Calculated properties

As measured, undoped AgAlO2 (3-layer polytype, R-3m) has a band gap of 3.2 eV (powder, diffuse reflectance).
Q: What does r2SCAN+rVV10 give for a ruthenium substitutional on silver (Ru_{Ag}) in delafossite AgAlO2 [#166] (substituted fraction x = 1/7)?
A: The theoretical max. energy gap near EF is 0.521 eV and the theoretical occupied-unoccupied gap is 0.000 eV.

Task: estimate the HSE06 result for neutral antisite aluminum on the gallium sublattice (Al_{Ga}) (site 2 of 3) in Ga2AlP3 [#115] (48-atom simulation cell).
Answer: theoretical max. energy gap near EF 2.280 eV and theoretical occupied-unoccupied gap 2.280 eV

Task: estimate the HSE06 result for Ga2AlAsSb2 [#8].
Answer: theoretical max. energy gap near EF 1.009 eV and theoretical occupied-unoccupied gap 1.009 eV

Q: What does GW (G0W0 from r2SCAN) give for neutral antisite cadmium on the zinc sublattice (Cd_{Zn}) in Mg4CdZnO6 [#12] (48-atom simulation cell)?
A: The theoretical max. energy gap near EF is 4.548 eV and the theoretical occupied-unoccupied gap is 4.548 eV.

Task: estimate the HSE12s result for RbMgBO3 [P213].
Answer: theoretical max. energy gap near EF 6.510 eV and theoretical occupied-unoccupied gap 6.510 eV

Task: estimate the TM result for Rb2PdH4 [#139].
Answer: theoretical max. energy gap near EF 2.533 eV and theoretical occupied-unoccupied gap 2.533 eV

Q: What does HSE06 give for Pb8S7Se [Cmmm]?
A: The theoretical max. energy gap near EF is 0.804 eV and the theoretical occupied-unoccupied gap is 0.804 eV.

Experimentally, Cu2CdSnS4 (I-42m) has a band gap of 1.41 eV.
Task: estimate the PBE0-1/3 result for stannite Cu2CdSnS4 [I-42m] (remark: doubtful).
Answer: theoretical max. energy gap near EF 2.574 eV

Q: What does HSE06 give for an iodine substitutional on tellurium (I_{Te}) in ordered W0.75Mo0.25Se1.5Te0.5 [#8] (substituted fraction x = 1/4)?
A: The theoretical max. energy gap near EF is 1.234 eV and the theoretical occupied-unoccupied gap is 0.000 eV.

Measurements on SnS2 (P-3m1) find a band gap of 2.1 eV (berndtite).
Task: estimate the DD-RSH-CAM result for 2H-SnS2 [P-3m1].
Answer: theoretical max. energy gap near EF 2.645 eV and theoretical occupied-unoccupied gap 2.645 eV

Task: estimate the HSE06 result for a gallium substitutional on boron (Ga_{B}) in Sr3B2O6 [#167] (substituted fraction x = 1/8).
Answer: theoretical max. energy gap near EF 5.568 eV and theoretical occupied-unoccupied gap 5.568 eV

Task: estimate the PBEsol result for an indium substitutional on bismuth (In_{Bi}) in RbK2BiI6 [#146] (substituted fraction x = 1/4).
Answer: theoretical max. energy gap near EF 2.087 eV and theoretical occupied-unoccupied gap 2.087 eV

Q: What does GW (G0W0 from PBEsol) give for neutral antisite gallium on the aluminum sublattice (Ga_{Al}) in ordered Ga0.75Al0.25Se0.5S0.5 [#156] (32-atom simulation cell)?
A: The theoretical max. energy gap near EF is 2.058 eV and the theoretical occupied-unoccupied gap is 2.058 eV.

Q: What does HSE06 give for an aluminum substitutional on indium (Al_{In}) in ordered In0.5Ga0.5P0.75As0.25 [#38] (substituted fraction x = 1/8)?
A: The theoretical max. energy gap near EF is 1.558 eV and the theoretical occupied-unoccupied gap is 1.558 eV.

Task: estimate the HSE06 result for a gallium substitutional on zinc (Ga_{Zn}) (site 1 of 3) in Cu6Zn3Sn3S8Se4 [#8] (substituted fraction x = 1/6).
Answer: theoretical max. energy gap near EF 0.703 eV and theoretical occupied-unoccupied gap 0.000 eV

Q: What does HSE06 give for neutral antisite tellurium on the sulfur sublattice (Te_{S}) in SrLaAgS2Te [#63] (36-atom simulation cell)?
A: The theoretical max. energy gap near EF is 1.792 eV and the theoretical occupied-unoccupied gap is 1.792 eV.

Task: estimate the r2SCAN+D3(BJ) result for a cadmium substitutional on mercury (Cd_{Hg}) in ordered Mg0.5Hg0.25Zn0.25S [#156] (substituted fraction x = 1/4).
Answer: theoretical max. energy gap near EF 1.803 eV and theoretical occupied-unoccupied gap 1.803 eV

Q: What does HSE06 give for Li substituting for Na (11-fold site) in Na3CoO2 [P42/mnm] (1 in 24)?
A: The theoretical max. energy gap near EF is 2.377 eV, the theoretical occupied-unoccupied gap is 2.377 eV, the net μ_spin per cell is 16 μ_B and the highest spin moment of any atom is 1.883 μ_B.

Q: What does HISS give for SrCaMnSe3 [#63] (remark: not the ground state)?
A: The theoretical max. energy gap near EF is 3.010 eV, the theoretical occupied-unoccupied gap is 3.010 eV and the highest spin moment of any atom is 4.484 μ_B.

Q: What does r2SCAN give for a neutral Ga vacancy (site 2 of 3) in Ga3Al2N2P3 [Cm] (30-atom cell) (remark: doubtful: the moment doesn't fit the electron count, so bands are partly filled on this k-mesh)?
A: The theoretical max. energy gap near EF is 0.940 eV and the theoretical occupied-unoccupied gap is 0.000 eV.

Q: What does LDA give for BeCu2SiS4 [I-42m]?
A: The theoretical max. energy gap near EF is 1.561 eV and the theoretical occupied-unoccupied gap is 1.561 eV.

Q: What does r2SCAN+SOC give for Pb4SnS3Se2 [Cm]?
A: The theoretical max. energy gap near EF is 0.271 eV and the theoretical occupied-unoccupied gap is 0.271 eV.

Task: estimate the HSE06 result for a silver substitutional on zinc (Ag_{Zn}) in ZnInPS [#160] (substituted fraction x = 1/7).
Answer: theoretical max. energy gap near EF 1.756 eV and theoretical occupied-unoccupied gap 0.000 eV

Task: estimate the DD-r2SCANH result for In2Si2O7 [#12].
Answer: theoretical max. energy gap near EF 6.393 eV and theoretical occupied-unoccupied gap 6.393 eV